DFT results

LaTiNbO6 in Cc, no. 9 | r2SCAN meta-GGA | volume: 13.2 Å³ per atom
Sc2WO6 in Pnma, no. 62 | r2SCAN meta-GGA | magnetic moment: 0.00 μB per atom
LiThSb in P4/nmm, no. 129 | phonons alone in PBEsol, at 300 K | mean free path of electrons at 300 K: 4.9 nm
MoBeH4 in I41/amd, no. 141, element: H | PET-OMat, harmonic, on a structure that the potential relaxed and DFT didn't | lowest optical phonon at Γ (negative if imaginary) by a learned potential: -467 cm⁻¹ | highest phonon at Γ without the LO shift by a learned potential: 1869 cm⁻¹ | lowest phonon among the waves that double the cell (negative if imaginary) by a learned potential: -478 cm⁻¹ | most imaginary phonon (negative, or 0 if there is none) by a learned potential: -478 cm⁻¹ | top of the phonon spectrum by a learned potential: 1869 cm⁻¹
Cd5(BO3)3F in Cm, no. 8 | r2SCAN meta-GGA | magnetic moment: 0.00 μB per atom
Li3OsO4 in Cmmm | r2SCAN meta-GGA | largest atomic moment: 0.77 μB | magnetisation: 0.00 T | size of the spin polarisation at Fermi level: 0.0 % | lead of parallel spins over the best other order: -13 meV per magnetic atom
PdPbPo in P213, no. 198 | r2SCAN+rVV10 | formation energy: -0.27 eV per atom
Li3Pd2H5 in Immm, no. 71 | r2SCAN meta-GGA | density: 4.39 g/cm³ | energy above competing phases: 21 meV/atom | cohesive energy: 2.85 eV/atom | states at Fermi level: 0.11 per eV per atom
Pb3SnSe3I2 in P3m1, no. 156 | r2SCAN+rVV10 | density-of-states mass of the electrons: 0.33 mₑ | electron mass in the lightest direction: 0.30 mₑ | electron mass in the heaviest direction: 0.62 mₑ | electrons' distance to the next band at their edge: 0.90 eV | density-of-states mass of the holes: 0.25 mₑ | hole mass in the lightest direction: 0.19 mₑ
Ti2AlB2 in P63/mmc, no. 194 | r2SCAN meta-GGA | volume: 12.0 Å³ per atom
SrRh2Be4P2 in P4/mmm | r2SCAN meta-GGA | magnetic moment: 0.00 μB per atom
GaSbO4 in I41md, no. 109 | r2SCAN meta-GGA | magnetic moment: 0.00 μB per atom
Ba2SrAsN in Cmcm | HSE06 hybrid DFT | computed band gap: 1.40 eV
CaPd4In3 in Im-3m | GGA-PBE | magnetic moment: 0.00 μB per atom
KTlWO4 in P212121, no. 19 | HSE06 hybrid DFT | computed band gap: 5.06 eV
SrMg2Cd2 in I4/mmm | r2SCAN+rVV10, from the optical spectrum | plasma energy of the free electrons: 6.49 eV
LaAuGa in I41md, no. 109 | r2SCAN meta-GGA | volume: 24.6 Å³ per atom
Na2BiCuCl6 in R3, no. 146 | r2SCAN+rVV10 | density: 3.50 g/cm³ | energy above competing phases: 21 meV/atom | cohesive energy: 3.14 eV/atom
SrB2C6 in Fmm2, no. 42 | r2SCAN meta-GGA | density: 2.69 g/cm³ | energy above competing phases: 7 meV/atom | cohesive energy: 6.88 eV/atom | states at Fermi level: 0.01 per eV per atom
LiIrAl2 in Fm-3m, no. 225 | GGA-PBEsol | phonon-limited resistivity at 300 K: 9.6 μΩ cm
Li2TlBi3F16 in P-4, no. 81 | r2SCAN, static, by perturbation theory | powder-averaged static d: 6.54 pm/V | largest static d for like polarisations: 8.94 pm/V
LiCa2CuSb4 in I-4m2, no. 119 | r2SCAN+rVV10 | density: 5.48 g/cm³ | cohesive energy: 3.31 eV/atom | states at Fermi level: 0.497 per eV per atom
Na3LiBe2F8 in P21/c, no. 14 | r2SCAN meta-GGA | volume: 10.5 Å³ per atom
BiCd2As3Cl4 in Pm | r2SCAN+D4, averaged at 300 K | mean hole mass: 0.27 mₑ
HgMoO4 in C2/c, no. 15 | r2SCAN meta-GGA | static dielectric constant: 11.6
KSr3SbTe5 in R3m, no spin | r2SCAN+rVV10 | density: 4.75 g/cm³ | cohesive energy: 3.54 eV/atom | states at Fermi level: 0.263 per eV per atom
Rb2Be2Si2O7 in Pnn2, no. 34 | r2SCAN meta-GGA | volume: 14.7 Å³ per atom
Sm3GeC in Pm-3m, no. 221 | r2SCAN meta-GGA | formation energy: -0.54 eV per atom
BiTeBr in P3m1, no. 156 | r2SCAN+rVV10 | electron effective mass: 0.23 electron masses; vs lab value: electron mass = 0.16 m_e (in the basal plane, Shubnikov-de Haas oscillations)
MgTi2O2(PO4)2 in P21/c, no. 14 | r2SCAN+rVV10 | volume: 11.4 Å³ per atom
Ba2AlNbO6 in R-3m | r2SCAN meta-GGA | formation energy: -3.20 eV per atom
ScNbO2F4 in Amm2, no. 38 | r2SCAN+rVV10 | computed band gap: 2.63 eV